First-principles data

Experiment gives NiSb2 (Pnnm) a = 5.17, b = 6.31, c = 3.83 Å (on the paper's own axes). Experiment gives unstrained NiSb2 (marcasite, Pnnm) a density of 8.01 g/cm³ (298 K). nisbite (nickel diantimonide) (-1.5% isotropic strain within the (010) plane) was studied in PBE, where its lattice constant a equals 5.143 Å, its lattice constant b equals 6.424 Å, its lattice constant c equals 3.837 Å, its density equals 7.917 g/cm³, its mean distance to the nearest neighbour equals 2.553 Å and its shortest distance from Ni to its first shell of neighbours equals 2.553 Å.
BiRuTi2O6 (No. 146) was studied in r²SCAN (remark: doubtful: it includes the strain energy of another functional's geometry), where its formation energy equals -2.12 eV per atom.